DFT results

- Mg2ZnO3 (P21/m), neutral O vacancy (next to 5 Mg and 1 Zn), 24-atom cell: optB88-vdW calculated width of the largest electronic gap close to EF 2.170 eV, calculated gap between the highest occupied and lowest unoccupied levels 2.170 eV
- body-centered cubic Mo(110), d_slab = 11.0 Å: PBEsol density of electronic states g(E) within roughly 0.2 eV on either side of the Fermi level 0.810 states/eV per atom
- Sc3Al2N5 (C2/m), (100) surface, 13.2 Å film: SevenNet-0+D3(BJ) (machine-learned potential) surface energy per unit area 3.03 J m⁻²
- Al3NP2 (C222), point defect O_N, 1 out of 4: PBEsol cell parameter a 5.137 Å, b lattice parameter 15.23 Å, c-axis length 5.065 Å, average distance from the impurity site to the 4 nearest atoms 2.056 Å, atomic volume change ΔΩ/Ω0 0.459 %
- AlBN2 (R3m), (11-20) surface, 5.7 Å film: PBEsol average nearest-neighbor distance ⟨dNN⟩ 1.548 Å, vertical distance between the film's topmost and bottommost nuclei 4.715 Å, shortest interatomic distance d_min 1.447 Å
- stannite-type Cu2ZnGeS4, point defect V_Zn[0], pure-element reservoirs, 32-atom supercell: BLYP+D3(BJ) (remark: doubtful: it includes the strain energy of another functional's geometry) defect formation energy 2.02 eV
- Cd2Zn2S3Se (Pm), Sb substituting for S (site 2 of 3), 8.33% Sb: PBEsol calculated width of the largest electronic gap close to EF 0.628 eV, calculated gap between the highest occupied and lowest unoccupied levels 0.000 eV
- Bi2Te3 (R-3m), free-standing 2D crystal, 2-layer: revPBE+D3(BJ) hole conductivity effective mass (directional harmonic mean) 0.268 m_0
- Y4SeSTe4 (Imm2): LDA cell parameter a 4.440 Å, b lattice parameter 19.18 Å, c-axis length 7.697 Å, density 4.950 g cm⁻³, average nearest-neighbor distance ⟨dNN⟩ 2.852 Å, shortest interatomic distance d_min 2.515 Å
- NbSe2Br2 (P-1), free-standing 2D crystal, 2-layer: HSE06 calculated minimum direct energy gap 1.886 eV
- zinc-blende AlP (F-43m), point defect Ga_Al, 1 out of 16: PBE cell parameter a 5.506 Å, average distance from the impurity site to the 4 nearest atoms 2.390 Å, atomic volume change ΔΩ/Ω0 0.005 %
- Ru (Fm-3m), (111) surface, 17.6 Å film: PBE average nearest-neighbor distance ⟨dNN⟩ 2.648 Å, vertical distance between the film's topmost and bottommost nuclei 15.23 Å, shortest interatomic distance d_min 2.611 Å
- Ga4Al4P3N5 (I-42m): LDA E_form -0.78 eV per atom
- MgZnF4 (P-421m), (100) surface, 7.1 Å film: PBE calculated band gap 4.61 eV
- Na2BaMgPNO8 (P3): r2SCAN+rVV10 (remark: doubtful: it includes the strain energy of another functional's geometry) E_form -2.17 eV per atom
- VMoN2(10-10) (P-3m1), d_slab = 9.7 Å: PBE surface energy per unit area 2.00 J m⁻²
- TiO2 (Pnma), (001) surface, 13.5 Å film: optB88-vdW VBM depth below vacuum 6.61 eV; vs lab value: TiO2 (P42/mnm): ionisation energy = 7.36 eV (single crystal, (001) face, photoelectron spectroscopy)
- BaSi (Cmcm): PBEsol E_form -0.48 eV per atom; vs lab value: formation enthalpy = -100.2 kJ/mol (powder, Knudsen effusion vapour pressures)
- Ag3NO4 (P-43n): SevenNet-0 (machine-learned potential) E_form 0.00 eV per atom
- fluorite-type NiSi2(111), d_slab = 12.6 Å: PET-OMat-S (machine-learned potential) surface energy per unit area 1.11 J m⁻²
- CuIn4(110) (Ccce), d_slab = 5.4 Å: PBEsol average nearest-neighbor distance ⟨dNN⟩ 2.643 Å, vertical distance between the film's topmost and bottommost nuclei 3.208 Å, shortest interatomic distance d_min 2.445 Å
- trigonal Te (P3221): PBE (remark: doubtful) average nearest-neighbor distance ⟨dNN⟩ 2.887 Å, shortest interatomic distance d_min 2.887 Å
- Pt2NiCu9 (P4/mmm), point defect Au_Cu (site 4 of 4), doped with 5.56% gold: PBEsol (remark: doubtful) density of electronic states g(E) within roughly 0.4 eV on either side of the Fermi level 0.471 states/eV per atom
- ilmenite LiNbO3(10-11), d_slab = 8.7 Å: HSE06@PBE calculated band gap 5.52 eV; vs lab value: bulk LiNbO3 (R3c): band gap = 4.0 eV (approximate)